Simulation summary

compound, space group, system, observed, functional, remark, highest phonon wavenumber at q = 0 (without LO–TO splitting) [cm⁻¹]
tetragonal Al3In2As5, "I-4m2, no. 119", at a pressure of 2 GPa, -, hybrid DFT (HSE06), without LO-TO splitting, 388
trigonal Ni3Ca2, "P-3m1, no. 164", -, -, hybrid DFT (HSE06), without LO-TO splitting, 286
trigonal Bi2O2S, "P-3m1, no. 164", "(0001) plane strained biaxially by +2%, remaining dimensions unchanged", -, DFT-PBEsol, without LO-TO splitting, 370
rhombohedral Li2PdBa, "R-3m, no. 166", -, -, DFT-PBEsol, without LO-TO splitting, 391
triclinic W2BiCuO8, "P1, no. 1", -, -, DFT (r2SCAN), without LO-TO splitting, 891
Mo4CoP, I422, -, -, DFT-PBEsol, without LO-TO splitting, 399
ZnSbInS4, Imma, -, -, DFT-PBEsol, without LO-TO splitting, 336
rhombohedral Zn2HgMg2Se5, "R3m, no. 160", "ε_[11-20] = +2%, uniaxial", -, DFT-PBEsol, without LO-TO splitting, 316
tetragonal Pd4S, "P-42_1c, no. 114", -, -, DFT-PBEsol, without LO-TO splitting, 326
ilmenite-type NbLiO3, "R-3, no. 148", shear strain of +1.5% between the [1-100] and [11-20] directions, "unstrained NbLiO3 (R-3): highest zone-centre phonon = 738 cm⁻¹ (powder, Raman scattering)", hybrid DFT (HSE06), without LO-TO splitting, 810
InAl6N7, R3m, +0.5% uniaxial strain along [0001], -, DFT-PBEsol, without LO-TO splitting, 851
tetragonal ZnRhNiTa, "I-4m2, no. 119", -, -, DFT-PBEsol, without LO-TO splitting, 224
InGa5Bi6, P3m1, -, -, PET-OMAD-S (machine-learned potential), without LO-TO splitting, 173
rhombohedral Cd5PbTe6, "R3, no. 146", -, -, DFT-PBEsol, without LO-TO splitting, 153
CoIrGe2, Pmn21, +2% uniaxial strain along [010], -, hybrid DFT (HSE06), doubtful: it relaxed to a cell whose proportions differ from the given one's by over 8%; without LO-TO splitting, 319
tetragonal SnAg2MgS4, "P-42m, no. 111", "(001) plane strained biaxially by -3%, remaining dimensions unchanged", -, DFT (r2SCAN), without LO-TO splitting, 388
cubic AlLa3S, "Pm-3m, no. 221", with the lattice vectors of La3ScS, -, DFT (r2SCAN), without LO-TO splitting, 334
orthorhombic AlGa3AsSb3, "Pmm2, no. 25", "(100) plane strained biaxially by +2.4%, remaining dimensions unchanged", -, SevenNet-0 (machine-learned potential), without LO-TO splitting, 282
rhombohedral OsCsF6, "R-3, no. 148", -, -, hybrid DFT (HSE06), without LO-TO splitting, 692
B3 BeS, -, at a pressure of 4.5 GPa, -, DFT (LDA), without LO-TO splitting, 623
NbRh, P2/m, at 9 GPa, -, PET-OMat-S (machine-learned potential), without LO-TO splitting, 229
GaAl2BN4, Pm, -, -, hybrid DFT (HSE06), without LO-TO splitting, 920
Cd3InAlS6, R3m, -, -, PET-OMat-S+D3(BJ) (machine-learned potential), without LO-TO splitting, 381
rhombohedral IrCsSe2, "R3m, no. 160", -, -, DFT-PBEsol, without LO-TO splitting, 218